Relaxed structures from a DFT study of Fe on Pb's site in PbSe (Fm-3m)

They can include metastable forms and reference structures, such as a clean host or a free molecule. Learned potentials proposed many of the starting structures, and made any amorphous part.

A periodic cell (FePb26Se27, atomic moments summing to 3.7 μB), relaxed in r2SCAN+rVV10 with forces of up to 0.13 eV/Å left:
54
Lattice="9.2109 0 -9.2109 0 9.2109 -9.2109 9.2109 9.2109 0" pbc="T T T"
Pb 12.305 12.281 -18.374
Pb 15.442 15.419 -18.382
Se 9.185 9.205 -15.508
Se 12.236 12.276 -15.402
Se 15.316 15.342 -15.424
Pb 6.196 9.218 -15.339
Pb 9.269 12.283 -15.339
Pb 12.339 15.37 -15.3
Se 9.155 6.123 -12.33
Se 6.073 9.198 -12.349
Pb 9.227 9.221 -12.311
Se 12.232 9.203 -12.337
Se 9.155 12.271 -12.338
Se 15.293 12.265 -12.341
Se 12.214 15.341 -12.321
Pb 6.193 6.154 -12.238
Pb 12.324 6.157 -12.236
Pb 3.087 9.216 -12.235
Pb 6.195 12.278 -12.239
Pb 12.323 12.28 -12.234
Pb 9.263 15.424 -12.203
Se 9.175 2.472 -9.252
Se 6.1 6.126 -9.272
Se 12.197 6.137 -9.254
Se 9.104 9.237 -9.321
Se 15.263 9.204 -9.251
Se 6.089 12.268 -9.272
Se 12.198 12.273 -9.255
Se 9.176 15.924 -9.252
Pb 6.237 3.014 -9.17
Pb 3.11 6.154 -9.163
Pb 9.247 6.272 -9.184
Se 2.92 9.203 -9.24
Pb 6.117 9.219 -9.205
Pb 12.331 9.22 -9.167
Pb 9.257 12.231 -9.175
Fe 0.393 9.2 -8.825
Se 6.104 3.061 -6.213
Se 3.023 6.131 -6.191
Se 9.171 6.137 -6.234
Se 6.089 9.202 -6.196
Se 12.249 9.204 -6.177
Se 9.174 12.275 -6.229
Pb 3.129 3.068 -6.093
Pb 0.059 6.154 -6.111
Pb 6.196 6.154 -6.107
Pb 3.142 9.216 -6.077
Pb 9.264 9.219 -6.094
Pb 6.198 12.279 -6.107
Se 9.175 9.205 -3.168
Se 3.003 3.062 -3.111
Se 6.086 6.131 -3.128
Pb 0.049 3.01 -2.986
Pb 6.209 9.218 -3.019

A periodic cell (FePb26Se27, charge +2, atomic moments summing to 2.3 μB), relaxed in r2SCAN+rVV10:
54
Lattice="9.2109 0 -9.2109 0 9.2109 -9.2109 9.2109 9.2109 0" pbc="T T T"
Se 9.229 9.207 -15.686
Se 12.295 12.284 -15.351
Se 15.359 15.351 -15.368
Pb 6.154 6.14 -12.268
Se 9.196 6.148 -12.288
Se 6.134 9.206 -12.281
Pb 9.214 9.213 -12.31
Se 12.26 9.21 -12.278
Pb 6.151 12.282 -12.273
Se 9.199 12.271 -12.277
Pb 12.278 12.28 -12.286
Se 15.343 12.269 -12.292
Se 12.266 15.353 -12.284
Pb 9.217 3.05 -12.226
Pb 9.218 15.379 -12.226
Se 9.217 2.746 -9.215
Pb 6.199 3.045 -9.209
Pb 12.233 3.043 -9.219
Se 6.138 6.147 -9.228
Pb 9.217 6.166 -9.21
Se 12.261 6.151 -9.212
Se 2.838 9.209 -9.208
Pb 6.065 9.211 -9.219
Se 9.212 9.211 -9.218
Pb 12.362 9.214 -9.211
Se 15.587 9.21 -9.226
Se 6.155 12.269 -9.225
Pb 9.217 12.278 -9.214
Se 12.281 12.273 -9.209
Pb 6.197 15.381 -9.205
Pb 12.241 15.38 -9.214
Se 9.204 15.665 -9.22
Pb 6.163 0.001 -6.162
Pb 9.216 3.048 -6.201
Se 6.153 3.066 -6.152
Se 9.222 6.15 -6.164
Pb 12.285 6.142 -6.151
Pb 3.052 9.216 -6.177
Se 6.162 9.209 -6.158
Se 12.288 9.213 -6.156
Pb 12.281 12.283 -6.156
Pb 9.218 15.376 -6.191
Pb 6.157 6.143 -6.139
Se 3.076 6.151 -6.145
Pb 9.218 9.215 -6.125
Pb 6.151 12.28 -6.146
Se 9.225 12.274 -6.15
Pb 3.057 0.001 -3.055
Se 3.061 3.068 -3.069
Pb 3.074 6.143 -3.068
Se 6.125 6.136 -3.086
Pb 6.167 9.208 -3.041
Se 9.193 9.212 -2.747
Fe 9.211 9.211 -0.008

A periodic cell (FePb26Se27, charge +2, atomic moments summing to 3.8 μB), relaxed in r2SCAN+rVV10:
54
Lattice="9.2109 0 -9.2109 0 9.2109 -9.2109 9.2109 9.2109 0" pbc="T T T"
Se 9.22 9.206 -15.616
Se 15.37 15.36 -15.38
Se 12.295 12.278 -15.346
Pb 12.297 15.343 -15.344
Pb 9.197 9.221 -12.368
Se 9.194 6.168 -12.288
Se 6.132 9.195 -12.293
Se 12.258 9.207 -12.266
Se 9.194 12.271 -12.284
Pb 12.281 12.29 -12.28
Se 15.337 12.265 -12.304
Pb 15.351 15.332 -12.29
Se 12.261 15.363 -12.269
Pb 9.213 3.044 -12.245
Pb 9.215 15.384 -12.245
Se 9.204 2.519 -9.224
Pb 6.182 3.047 -9.219
Pb 12.246 3.042 -9.207
Pb 3.049 6.167 -9.206
Se 6.14 6.166 -9.235
Pb 9.221 6.245 -9.208
Se 12.274 6.153 -9.202
Se 2.829 9.207 -9.21
Pb 6.054 9.22 -9.231
Se 9.211 9.222 -9.216
Pb 12.372 9.21 -9.197
Se 15.592 9.21 -9.227
Pb 9.216 12.207 -9.212
Se 6.144 12.27 -9.235
Se 12.284 12.256 -9.202
Pb 6.184 15.382 -9.216
Se 9.216 15.89 -9.211
Pb 6.155 0.001 -6.156
Pb 9.225 3.041 -6.184
Se 6.16 3.058 -6.17
Pb 0.012 6.165 -6.17
Se 9.225 6.153 -6.156
Se 6.163 9.207 -6.171
Pb 3.085 3.087 -6.132
Pb 6.157 6.131 -6.146
Se 3.084 6.156 -6.132
Pb 3.075 9.211 -6.145
Pb 9.229 9.21 -6.066
Se 12.287 9.218 -6.141
Pb 6.15 12.287 -6.149
Se 9.225 12.255 -6.146
Pb 3.062 0.003 -3.062
Se 3.049 3.058 -3.057
Pb 6.137 3.075 -3.082
Pb 3.074 6.128 -3.062
Se 6.126 6.142 -3.092
Pb 6.144 9.218 -3.077
Se 9.202 9.21 -2.819
Fe 9.209 9.208 -0.009

A periodic cell (FePb26Se27, charge +4), relaxed in r2SCAN+rVV10 with forces of up to 0.10 eV/Å left:
54
Lattice="9.2109 0 -9.2109 0 9.2109 -9.2109 9.2109 9.2109 0" pbc="T T T"
Fe 9.218 9.216 -18.415
Pb 15.422 15.415 -18.391
Se 9.186 9.214 -15.859
Pb 9.218 6.187 -15.374
Pb 12.223 9.222 -15.412
Pb 15.333 12.303 -15.353
Se 15.377 15.377 -15.375
Pb 6.136 9.224 -15.322
Se 12.299 12.274 -15.33
Pb 12.282 15.329 -15.349
Pb 6.17 6.128 -12.252
Se 9.203 6.168 -12.256
Pb 3.106 9.223 -12.28
Se 6.168 9.216 -12.266
Se 12.319 9.217 -12.292
Pb 12.282 12.305 -12.297
Se 15.363 12.26 -12.273
Se 12.258 15.376 -12.254
Pb 9.216 3.053 -12.249
Pb 9.265 9.23 -12.248
Pb 15.438 9.223 -12.193
Se 9.213 12.266 -12.231
Pb 9.244 15.416 -12.206
Se 9.222 2.513 -9.2
Pb 6.17 3.052 -9.207
Pb 3.051 6.186 -9.203
Se 6.168 6.167 -9.221
Pb 9.239 6.21 -9.181
Se 12.25 6.164 -9.195
Se 2.57 9.213 -9.228
Pb 6.171 9.23 -9.157
Se 9.225 9.225 -9.196
Pb 12.296 9.218 -9.236
Se 15.856 9.221 -9.175
Pb 9.197 12.248 -9.226
Se 6.193 12.269 -9.21
Se 12.277 12.266 -9.184
Se 9.212 15.918 -9.209
Pb 9.189 3.024 -6.21
Se 9.224 6.167 -6.169
Pb 12.263 12.314 -6.158
Se 6.179 3.06 -6.15
Pb 6.151 6.139 -6.11
Se 3.074 6.172 -6.132
Se 6.117 9.217 -6.115
Pb 9.186 9.219 -6.13
Se 12.272 9.217 -6.138
Se 9.236 12.266 -6.143
Pb 6.149 3.118 -3.063
Pb 3.104 6.14 -3.057
Se 6.141 6.162 -3.074
Se 3.061 3.059 -3.031
Se 9.254 9.22 -2.557
Pb 3.005 3.024 -0.02

A periodic cell (FePb26Se27, charge +4, atomic moments summing to 2.4 μB), relaxed in r2SCAN+rVV10:
54
Lattice="9.2109 0 -9.2109 0 9.2109 -9.2109 9.2109 9.2109 0" pbc="T T T"
Se 9.228 9.214 -15.719
Pb 15.344 12.29 -15.363
Pb 12.291 15.347 -15.353
Se 15.36 15.377 -15.376
Se 12.297 12.282 -15.344
Pb 6.148 6.138 -12.268
Se 9.198 6.148 -12.276
Se 6.109 9.204 -12.296
Pb 9.206 9.21 -12.34
Se 12.246 9.206 -12.265
Se 9.217 12.252 -12.264
Pb 12.273 12.284 -12.298
Se 15.352 12.265 -12.277
Se 12.255 15.369 -12.285
Pb 9.232 15.392 -12.248
Se 9.213 2.601 -9.214
Pb 6.162 3.05 -9.209
Se 6.149 6.149 -9.22
Pb 9.228 6.213 -9.199
Se 12.264 6.173 -9.22
Se 2.793 9.217 -9.228
Pb 6.05 9.212 -9.219
Se 9.223 9.212 -9.222
Pb 12.368 9.213 -9.206
Se 15.655 9.203 -9.211
Se 6.161 12.248 -9.214
Pb 9.202 12.22 -9.232
Se 12.274 12.272 -9.211
Pb 6.188 15.383 -9.195
Pb 12.26 15.374 -9.22
Se 9.212 15.816 -9.218
Pb 9.195 3.035 -6.182
Pb 0.004 6.165 -6.166
Se 3.074 6.155 -6.156
Se 9.212 6.173 -6.168
Pb 3.053 9.217 -6.188
Se 6.181 9.213 -6.173
Se 9.222 12.274 -6.155
Pb 12.277 12.287 -6.163
Pb 6.141 -0.001 -6.141
Se 6.164 3.053 -6.149
Pb 6.156 6.139 -6.129
Pb 9.217 9.22 -6.081
Se 12.311 9.215 -6.136
Pb 3.076 0.003 -3.077
Se 3.068 3.043 -3.058
Pb 6.138 3.075 -3.074
Pb 3.086 6.133 -3.069
Se 6.12 6.139 -3.08
Pb 0.002 3.046 -3.049
Pb 6.171 9.207 -3.034
Se 9.202 9.207 -2.73
Pb 3.033 3.038 -0.025
Fe 9.209 9.209 -0.001

A periodic cell (FePb26Se27, charge -2), relaxed in r2SCAN+rVV10 with forces of up to 0.20 eV/Å left:
54
Lattice="9.2109 0 -9.2109 0 9.2109 -9.2109 9.2109 9.2109 0" pbc="T T T"
Pb 9.238 6.237 -15.354
Se 12.265 12.258 -15.385
Pb 12.217 9.185 -15.339
Pb 9.205 12.264 -15.345
Se 15.354 15.335 -15.345
Se 9.189 9.24 -15.243
Se 12.433 15.153 -12.415
Pb 6.215 6.122 -12.289
Se 9.264 6.106 -12.306
Se 12.33 9.142 -12.329
Se 6.185 9.181 -12.285
Pb 9.179 9.23 -12.29
Pb 12.296 12.192 -12.297
Pb 6.153 12.265 -12.254
Se 15.377 12.267 -12.261
Pb 9.228 3.117 -12.202
Pb 15.316 9.199 -12.21
Se 9.245 12.272 -12.231
Pb 9.375 15.452 -12.167
Pb 12.181 18.173 -12.175
Fe 10.085 17.718 -10.204
Pb 12.198 15.43 -9.351
Pb 12.194 3.077 -9.235
Se 9.186 3.211 -9.186
Se 6.165 6.141 -9.193
Pb 9.187 6.147 -9.185
Se 12.32 6.094 -9.249
Pb 15.366 6.234 -9.232
Pb 6.064 9.21 -9.218
Pb 12.284 9.219 -9.173
Se 15.232 9.234 -9.182
Se 6.095 12.324 -9.198
Pb 9.176 12.32 -9.179
Se 12.228 12.274 -9.243
Pb 15.349 12.257 -9.2
Se 9.256 15.745 -9.199
Se 2.84 9.213 -9.144
Se 9.047 9.403 -9.075
Pb 6.165 0.007 -6.159
Se 3.079 6.091 -6.182
Se 9.204 6.145 -6.154
Pb 12.286 6.117 -6.21
Se 12.281 9.175 -6.176
Se 6.127 3.083 -6.126
Pb 6.148 6.165 -6.134
Se 6.112 9.214 -6.107
Pb 9.22 9.223 -6.091
Pb 6.144 12.269 -6.139
Se 9.202 12.324 -6.106
Pb 12.258 12.258 -6.144
Se 3.078 2.979 -3.082
Pb 3.121 6.089 -3.113
Se 6.203 6.106 -3.065
Se 9.114 9.283 -2.94

A periodic cell (FePb26Se27, charge -2, atomic moments summing to 3.6 μB), relaxed in r2SCAN+rVV10:
54
Lattice="9.2109 0 -9.2109 0 9.2109 -9.2109 9.2109 9.2109 0" pbc="T T T"
Pb 12.293 12.295 -18.387
Se 9.191 9.211 -15.483
Pb 6.207 9.216 -15.356
Se 12.252 12.274 -15.39
Se 15.329 15.352 -15.426
Pb 9.257 12.292 -15.349
Pb 12.332 15.353 -15.315
Se 6.076 9.212 -12.356
Pb 6.175 6.149 -12.256
Se 9.145 6.135 -12.345
Pb 9.232 9.21 -12.294
Se 12.23 9.21 -12.332
Pb 6.17 12.285 -12.256
Se 9.145 12.262 -12.344
Se 15.291 12.269 -12.346
Se 12.214 15.353 -12.316
Pb 9.24 3.029 -12.178
Pb 12.313 6.149 -12.23
Pb 3.078 9.223 -12.222
Pb 12.31 12.283 -12.228
Pb 9.244 15.405 -12.175
Se 6.085 6.14 -9.281
Se 9.109 9.194 -9.316
Se 15.26 9.207 -9.262
Se 6.08 12.262 -9.28
Se 9.203 2.466 -9.228
Pb 6.255 3.03 -9.191
Pb 3.076 6.148 -9.161
Se 12.213 6.148 -9.243
Pb 9.229 6.151 -9.206
Se 2.944 9.213 -9.235
Pb 6.135 9.211 -9.201
Pb 12.328 9.216 -9.167
Pb 9.223 12.236 -9.202
Se 12.204 12.284 -9.24
Pb 6.252 15.404 -9.186
Se 9.189 15.967 -9.237
Fe 0.442 9.217 -8.773
Se 6.107 3.067 -6.22
Se 3.043 6.142 -6.175
Se 9.189 6.142 -6.218
Se 6.099 9.209 -6.196
Se 12.261 9.204 -6.166
Se 9.187 12.278 -6.221
Pb 3.111 3.074 -6.102
Pb 0.061 6.142 -6.142
Pb 6.201 6.146 -6.116
Pb 3.138 9.216 -6.081
Pb 9.267 9.217 -6.104
Pb 6.204 12.283 -6.117
Se 9.163 9.201 -3.171
Se 2.995 3.069 -3.108
Se 6.082 6.147 -3.134
Pb 6.2 9.211 -3.016

A periodic cell (FePb26Se27, charge -1, atomic moments summing to 3.2 μB), relaxed in r2SCAN+rVV10:
54
Lattice="9.2109 0 -9.2109 0 9.2109 -9.2109 9.2109 9.2109 0" pbc="T T T"
Pb 12.31 12.295 -18.379
Fe 9.67 9.224 -17.971
Se 9.174 9.211 -15.483
Pb 6.193 9.213 -15.364
Se 12.241 12.283 -15.392
Se 15.321 15.345 -15.426
Pb 9.263 12.286 -15.336
Pb 12.33 15.362 -15.317
Se 6.069 9.2 -12.36
Se 9.145 6.123 -12.339
Pb 6.177 6.156 -12.252
Pb 9.224 9.212 -12.299
Se 12.232 9.208 -12.336
Pb 6.178 12.271 -12.251
Se 9.142 12.267 -12.338
Se 15.292 12.269 -12.346
Se 12.211 15.347 -12.323
Pb 9.245 3.021 -12.167
Pb 12.318 6.15 -12.226
Pb 3.07 9.219 -12.233
Pb 12.314 12.287 -12.229
Pb 9.251 15.416 -12.165
Se 6.096 6.132 -9.281
Se 9.108 9.203 -9.315
Se 15.258 9.204 -9.268
Se 6.09 12.268 -9.285
Se 9.206 2.467 -9.224
Pb 6.263 3.023 -9.187
Se 12.208 6.145 -9.247
Pb 3.09 6.157 -9.165
Pb 9.242 6.162 -9.195
Se 2.947 9.218 -9.249
Pb 6.129 9.21 -9.211
Pb 12.327 9.215 -9.168
Pb 9.232 12.236 -9.192
Se 12.199 12.287 -9.246
Pb 6.264 15.414 -9.185
Se 9.202 15.971 -9.227
Se 6.103 3.07 -6.22
Se 3.033 6.137 -6.178
Se 9.181 6.132 -6.22
Se 6.092 9.205 -6.194
Se 12.251 9.207 -6.171
Se 9.18 12.281 -6.222
Pb 3.112 3.07 -6.105
Pb 6.201 6.146 -6.118
Pb 0.057 6.15 -6.133
Pb 3.123 9.221 -6.098
Pb 9.262 9.214 -6.102
Pb 6.199 12.282 -6.117
Se 9.158 9.197 -3.173
Se 2.993 3.071 -3.113
Se 6.089 6.13 -3.131
Pb 6.203 9.211 -3.019

A periodic cell (FePb26Se27, charge +1, atomic moments summing to 4.4 μB), relaxed in r2SCAN+rVV10 with forces of up to 0.11 eV/Å left:
54
Lattice="9.2109 0 -9.2109 0 9.2109 -9.2109 9.2109 9.2109 0" pbc="T T T"
Pb 12.298 12.298 -18.365
Pb 15.403 15.422 -18.38
Se 9.243 9.206 -15.602
Se 12.248 12.281 -15.39
Se 15.331 15.349 -15.419
Pb 6.164 9.219 -15.338
Pb 9.278 12.3 -15.344
Pb 12.353 15.354 -15.288
Se 9.16 12.264 -12.355
Se 9.159 6.135 -12.349
Pb 3.096 9.219 -12.266
Se 6.085 9.2 -12.343
Pb 9.239 9.222 -12.317
Se 12.232 9.203 -12.291
Se 15.306 12.262 -12.332
Se 12.22 15.351 -12.307
Pb 6.183 6.143 -12.248
Pb 6.187 12.293 -12.246
Pb 12.33 12.289 -12.237
Pb 9.266 15.422 -12.24
Se 9.137 2.384 -9.291
Se 6.079 6.134 -9.268
Se 9.076 9.224 -9.35
Se 6.073 12.265 -9.266
Se 9.137 16.028 -9.291
Pb 6.195 3.012 -9.169
Pb 3.096 6.134 -9.155
Se 12.188 6.143 -9.24
Pb 9.246 6.244 -9.183
Se 2.825 9.205 -9.183
Pb 6.109 9.22 -9.193
Pb 12.352 9.215 -9.162
Se 15.232 9.204 -9.23
Pb 9.25 12.217 -9.181
Se 12.191 12.267 -9.239
Fe 0.385 9.206 -8.833
Se 6.12 3.057 -6.206
Se 3.036 6.132 -6.18
Se 9.184 6.143 -6.239
Se 6.135 9.203 -6.194
Se 9.186 12.267 -6.237
Pb 3.143 3.084 -6.076
Pb 0.066 6.133 -6.123
Pb 6.194 6.148 -6.101
Pb 9.268 9.216 -6.078
Se 12.277 9.207 -6.147
Pb 6.193 12.287 -6.101
Pb 3.188 9.22 -6.032
Se 9.198 9.204 -3.196
Se 3.01 3.055 -3.096
Se 6.095 6.139 -3.122
Pb 0.055 3.013 -3.027
Pb 3.121 6.147 -3.024
Pb 6.224 9.22 -2.999

A periodic cell (FePb26Se27, charge +3, atomic moments summing to 3.1 μB), relaxed in r2SCAN+rVV10:
54
Lattice="9.2109 0 -9.2109 0 9.2109 -9.2109 9.2109 9.2109 0" pbc="T T T"
Se 9.216 9.21 -15.663
Se 12.279 12.272 -15.36
Pb 15.341 12.292 -15.354
Se 15.365 15.368 -15.378
Pb 12.297 15.335 -15.345
Pb 9.213 9.215 -12.37
Se 9.202 6.146 -12.285
Se 6.13 9.206 -12.297
Se 12.261 9.21 -12.27
Se 9.205 12.268 -12.272
Pb 12.288 12.292 -12.299
Se 15.358 12.259 -12.284
Pb 15.36 15.338 -12.279
Se 12.262 15.368 -12.275
Pb 9.232 15.386 -12.235
Se 9.213 2.589 -9.215
Pb 6.175 3.049 -9.211
Se 6.145 6.147 -9.227
Pb 3.051 6.164 -9.214
Pb 9.224 6.209 -9.206
Se 12.261 6.152 -9.211
Se 2.758 9.21 -9.212
Pb 6.072 9.216 -9.218
Se 9.212 9.215 -9.215
Pb 12.353 9.212 -9.215
Se 15.665 9.21 -9.221
Pb 9.211 12.232 -9.22
Se 6.16 12.268 -9.224
Se 12.276 12.273 -9.208
Pb 6.191 15.385 -9.197
Se 9.209 15.826 -9.217
Pb 9.201 3.042 -6.19
Se 6.158 3.052 -6.162
Pb 0.006 6.16 -6.167
Se 3.065 6.16 -6.152
Se 9.217 6.152 -6.166
Pb 3.048 9.213 -6.175
Se 6.161 9.209 -6.166
Se 9.22 12.274 -6.152
Pb 3.075 3.086 -6.146
Pb 6.147 6.13 -6.127
Pb 9.215 9.211 -6.075
Se 12.293 9.213 -6.139
Pb 15.353 9.211 -6.146
Pb 3.072 0.001 -3.072
Se 3.055 3.052 -3.06
Pb 6.137 3.087 -3.08
Pb 3.093 6.131 -3.071
Se 6.143 6.147 -3.077
Pb 0.006 3.049 -3.042
Pb 6.172 9.211 -3.046
Se 9.205 9.21 -2.766
Pb 3.03 3.04 -0.018
Fe 9.209 9.21 -0.006

A periodic cell (FePb26Se27, charge +3, atomic moments summing to 4.5 μB), relaxed in r2SCAN+rVV10:
54
Lattice="9.2109 0 -9.2109 0 9.2109 -9.2109 9.2109 9.2109 0" pbc="T T T"
Se 9.219 9.208 -15.613
Se 12.275 12.276 -15.363
Se 15.35 15.353 -15.354
Pb 12.303 15.355 -15.337
Pb 9.213 9.225 -12.364
Pb 6.175 6.13 -12.256
Se 9.217 6.164 -12.288
Se 6.132 9.202 -12.293
Se 12.257 9.209 -12.266
Pb 15.371 9.233 -12.27
Se 9.213 12.273 -12.288
Pb 12.27 12.28 -12.308
Se 15.349 12.284 -12.291
Se 12.287 15.354 -12.289
Pb 9.239 15.388 -12.222
Se 9.203 2.534 -9.23
Pb 3.071 6.16 -9.198
Se 6.138 6.165 -9.212
Pb 9.242 6.237 -9.187
Se 12.276 6.151 -9.218
Se 2.811 9.206 -9.212
Pb 6.066 9.225 -9.217
Se 9.212 9.217 -9.217
Pb 12.363 9.205 -9.213
Se 15.609 9.209 -9.223
Pb 9.196 12.204 -9.236
Se 6.144 12.273 -9.219
Se 12.286 12.257 -9.226
Pb 15.368 12.259 -9.226
Pb 6.208 15.39 -9.189
Se 9.218 15.879 -9.207
Pb 9.195 3.035 -6.207
Se 9.208 6.151 -6.15
Pb 3.056 9.194 -6.162
Se 6.165 9.208 -6.17
Pb 6.118 12.279 -6.162
Pb 12.261 12.292 -6.171
Pb 6.142 0.002 -6.143
Se 6.134 3.066 -6.149
Se 3.071 6.138 -6.145
Pb 6.166 6.139 -6.116
Pb 0.019 6.162 -6.147
Pb 9.216 9.204 -6.067
Se 12.289 9.215 -6.142
Se 9.203 12.259 -6.146
Pb 3.075 0.002 -3.077
Se 3.071 3.068 -3.086
Pb 6.132 3.065 -3.088
Pb 3.105 6.142 -3.051
Se 6.146 6.145 -3.072
Pb 9.203 12.259 -3.061
Se 9.203 9.208 -2.823
Pb 3.011 3.034 -0.024
Fe 9.211 9.208 -0.006

A periodic cell (FePb26Se27, atomic moments summing to 3.7 μB), relaxed in r2SCAN+rVV10 with forces of up to 0.11 eV/Å left:
54
Lattice="9.2109 0 -9.2109 0 9.2109 -9.2109 9.2109 9.2109 0" pbc="T T T"
Pb 12.289 12.27 -18.363
Pb 15.433 15.422 -18.379
Pb 6.206 9.209 -15.365
Se 12.223 12.272 -15.368
Se 15.307 15.335 -15.395
Pb 9.245 6.193 -15.315
Se 9.187 9.201 -15.335
Pb 12.29 9.208 -15.317
Pb 9.239 12.223 -15.324
Pb 12.324 15.358 -15.287
Pb 9.193 9.206 -12.354
Se 9.144 6.116 -12.29
Se 6.072 9.195 -12.309
Se 12.234 9.198 -12.31
Pb 15.327 9.209 -12.269
Se 9.146 12.276 -12.295
Se 15.283 12.268 -12.309
Se 12.205 15.335 -12.288
Pb 9.226 3.042 -12.202
Pb 6.157 6.137 -12.234
Pb 12.304 6.149 -12.224
Pb 3.074 9.208 -12.245
Pb 6.156 12.273 -12.236
Pb 12.304 12.27 -12.222
Pb 9.23 15.365 -12.202
Se 9.18 2.466 -9.254
Se 9.181 15.925 -9.252
Pb 6.224 2.992 -9.17
Se 6.099 6.115 -9.247
Se 12.194 6.129 -9.219
Se 2.921 9.2 -9.209
Pb 6.09 9.205 -9.209
Se 9.101 9.212 -9.165
Pb 12.326 9.208 -9.166
Se 15.262 9.199 -9.239
Se 6.093 12.269 -9.246
Se 12.193 12.271 -9.219
Pb 3.089 6.147 -9.149
Pb 9.226 6.243 -9.142
Pb 9.23 12.197 -9.139
Se 6.093 3.058 -6.188
Se 3.012 6.128 -6.158
Se 9.171 6.134 -6.193
Se 6.076 9.198 -6.153
Se 9.17 12.27 -6.193
Pb 3.113 3.067 -6.078
Pb 6.181 6.155 -6.101
Pb 9.246 9.21 -6.099
Se 12.244 9.201 -6.139
Pb 6.182 12.262 -6.101
Se 2.992 3.061 -3.078
Se 6.074 6.125 -3.095
Se 9.138 9.197 -2.993
Fe 9.604 9.196 -0.456

A periodic cell (FePb63Se64, charge +1, atomic moments summing to 4.4 μB), relaxed in r2SCAN+rVV10:
128
Lattice="-12.2813 0 12.2813 0 12.2813 12.2813 -12.2813 12.2813 0" pbc="T T T"
Pb -3.037 3.012 0.023
Pb -6.113 6.139 0.029
Pb -9.217 9.22 0.027
Se -12.222 12.289 2.83
Pb -6.115 3.082 3.103
Se -3.048 3.071 3.082
Pb -9.174 6.144 3.108
Se -6.119 6.147 3.096
Pb -3.051 6.145 3.096
Pb -12.255 9.22 3.065
Se -9.198 9.218 3.084
Pb -6.11 9.21 3.103
Se -12.26 9.221 6.121
Se -15.341 12.289 6.132
Se -12.261 15.358 6.122
Pb -9.184 3.083 6.168
Se -6.125 3.077 6.162
Pb -12.256 6.139 6.168
Se -9.19 6.147 6.163
Pb -6.113 6.148 6.172
Se -3.047 6.15 6.158
Pb -15.333 9.22 6.159
Pb -9.182 9.21 6.171
Se -6.123 9.218 6.162
Pb -3.05 9.221 6.17
Pb -18.397 12.289 6.17
Pb -12.266 12.289 6.208
Se -9.203 12.289 6.162
Pb -15.334 15.358 6.159
Se -12.283 12.289 9.143
Se -9.204 3.071 9.234
Pb -15.334 6.138 9.233
Se -12.265 6.134 9.232
Pb -9.189 6.145 9.231
Se -6.128 6.15 9.239
Pb -18.409 9.218 9.234
Se -15.342 9.214 9.227
Pb -12.269 9.192 9.195
Se -9.201 9.216 9.235
Pb -6.115 9.221 9.235
Se -3.054 9.221 9.232
Se -18.434 12.289 9.229
Pb -15.364 12.29 9.206
Pb -9.177 12.289 9.249
Se -6.13 12.289 9.228
Pb -18.409 15.36 9.233
Se -15.342 15.366 9.227
Pb -12.269 15.389 9.194
Se -9.201 15.362 9.235
Pb -15.334 18.441 9.233
Se -12.266 18.444 9.232
Pb -3.024 12.288 9.261
Se -12.27 2.466 12.296
Se -15.333 6.136 12.302
Se -9.214 6.14 12.307
Pb -12.268 6.225 12.296
Se -18.443 9.222 12.306
Pb -15.369 9.192 12.3
Se -12.272 9.167 12.292
Pb -9.159 9.221 12.304
Se -6.11 9.223 12.305
Pb -3.037 9.285 12.304
Se -21.735 12.289 12.344
Pb -18.357 12.289 12.306
Se -15.422 12.289 12.295
Pb -12.241 12.291 12.328
Se -9.277 12.289 12.296
Pb -6.061 12.288 12.304
Se -3.102 12.289 12.298
Pb -21.498 15.356 12.309
Se -18.442 15.356 12.306
Pb -15.37 15.389 12.299
Se -12.272 15.413 12.293
Pb -9.161 15.356 12.304
Se -6.11 15.357 12.305
Pb -18.395 18.439 12.311
Se -15.333 18.442 12.302
Pb -12.269 18.357 12.295
Se -9.214 18.438 12.307
Se -12.27 22.11 12.296
Fe -24.162 12.288 12.685
Se -12.271 12.289 15.291
Pb -3.071 12.289 15.332
Pb -24.536 15.356 15.347
Se -12.256 6.141 15.351
Se -15.33 9.216 15.367
Pb -12.26 9.221 15.405
Se -9.2 9.224 15.365
Pb -21.417 12.288 15.429
Se -18.403 12.289 15.369
Pb -15.319 12.289 15.394
Pb -9.19 12.288 15.377
Se -6.12 12.289 15.363
Se -21.479 15.358 15.366
Pb -18.392 15.366 15.385
Se -15.33 15.361 15.366
Pb -12.261 15.356 15.403
Se -9.2 15.352 15.364
Pb -21.455 18.432 15.389
Se -18.4 18.43 15.376
Pb -15.333 18.433 15.377
Se -12.256 18.438 15.351
Pb -18.395 21.494 15.384
Se -15.33 21.507 15.363
Se -15.34 12.289 18.44
Se -9.206 12.289 18.447
Se -18.404 15.36 18.443
Pb -24.537 18.44 18.449
Se -21.472 18.43 18.444
Se -15.329 18.428 18.439
Pb -21.465 21.495 18.449
Se -18.406 21.5 18.443
Se -12.263 9.223 18.454
Pb -18.38 12.289 18.469
Pb -12.263 12.289 18.504
Pb -21.464 15.367 18.453
Pb -15.332 15.357 18.451
Se -12.263 15.357 18.455
Pb -18.395 18.429 18.453
Pb -12.262 9.287 21.526
Se -12.267 12.289 21.462
Pb -9.236 12.289 21.495
Pb -12.263 15.292 21.527
Pb -18.397 15.356 21.516
Se -15.335 15.357 21.513
Pb -21.471 18.433 21.511
Se -18.409 18.428 21.519
Se -21.485 21.507 21.515
